Benchmark for C5H3N3 (P212121)

Volume. In the lab it is 11.79 Å³/atom (295 K, diffraction). Calculations give 10.55 Å³/atom with r²SCAN+rVV10.